DFT results

LiMg6V6O13 (space group R-3) | DFT-r2SCAN | calculated direct gap E_g^dir 0.21 eV
rubidium cadmium bromide (RbCdBr3) (space group Pnma) | DFT-HSE06 | calculated direct gap E_g^dir 2.62 eV | calculated band gap with SOC 2.54 eV
Bi2Al8O15 (space group C2/c) | DFT-HSE06 | calculated direct gap E_g^dir 3.51 eV
MgZrN2 (space group I41/amd) | DFT-HSE06 | calculated direct gap E_g^dir 1.59 eV | calculated band gap with SOC 1.57 eV
MgMnO3 (space group C2/m) | DFT-HSE06 | calculated direct gap E_g^dir 2.91 eV | density 4.07 g/cm3 | energy relative to the most stable decomposition products 90 meV atom⁻¹
ordered GaSe0.5S0.5 (space group C2/c) | DFT-HSE06 | calculated direct gap E_g^dir 1.90 eV | calculated band gap with SOC 1.88 eV | density 3.99 g/cm3 | energy relative to the most stable decomposition products 216 meV atom⁻¹
N2H8ThW6S20Br14 (space group P-1) | HSE06+D3 | calculated direct gap E_g^dir 3.05 eV | calculated band gap with SOC 2.92 eV | density 4.49 g/cm3 | energy relative to the most stable decomposition products 100 meV atom⁻¹
Ba2ThTiO6 (space group R-3) | DFT-HSE06 | calculated direct gap E_g^dir 4.62 eV | calculated band gap with SOC 4.24 eV
KGdCuWO6 (space group P2_1) | DFT-HSE06 | calculated direct gap E_g^dir 3.67 eV | density 6.73 g/cm3 | energy relative to the most stable decomposition products 49 meV atom⁻¹
strontium hexafluorotitanate (SrTiF6) (space group P4_2/mcm) | DFT-HSE06 | calculated direct gap E_g^dir 6.91 eV
pyrochlore samarium dititanate | DFT-HSE06 (remark: 4f levels left out) | calculated direct gap E_g^dir 4.49 eV; vs measured: optical gap = 3.8 eV (pyrochlore, powder, 298 K, direct, UV-visible absorption Tauc plot)
t-hafnium oxide | PBE0 | calculated direct gap E_g^dir 7.17 eV | calculated band gap with SOC 7.09 eV | density 10.54 g/cm3 | energy relative to the most stable decomposition products 49 meV atom⁻¹; vs measured: HfO2 (monoclinic, P21/c): smallest direct gap = 5.61 eV (powder, 300 K, diffuse reflectance); HfO2 (phase not stated): band gap = 5.9 eV, density = 10.2 g/cm³
PtAlF7 (space group P21/c) | DFT-HSE06 | calculated direct gap E_g^dir 2.99 eV
Ac2AlP3 (space group Pnma) | DFT-HSE06 | calculated direct gap E_g^dir 0.42 eV
Zn2Sn2SbAs3 (space group C2) | DFT-HSE06 | calculated direct gap E_g^dir 0.51 eV
HfGe2N4 (space group P-3m1) | DFT-HSE06 | calculated direct gap E_g^dir 2.61 eV | calculated band gap with SOC 2.38 eV